crystal	symmetry	system	theory	result	experiment
beta-N4Si3	-	temperature: 300	PBEsol	lattice thermal conductivity along the most conductive direction at room temperature from the Boltzmann transport equation with PBEsol 251.11 W/m·K; directionally averaged isotopically pure lattice thermal conductivity κ_lat at room temperature from the Boltzmann transport equation with the PBEsol functional 159.21 W/m·K; PBEsol-BTE ratio of four-phonon to total scattering for heat-transporting modes at room temperature 2.3 %; PBEsol BTE phonon MFP at 50% thermal conductivity accumulation at room temperature 195.2 nm; PBEsol lattice thermal conductivity κa at room temperature from the Peierls–Boltzmann equation 103.34 W/m·K; b-axis lattice thermal conductivity κ_lat at room temperature (PBEsol, phonon BTE) 103.34 W/m·K	thermal conductivity 69 W/(m K) (in the basal plane, 300 K)
O7W2Y2	I41/a	-	r2SCAN+U	computed direct band gap 1.62 eV	-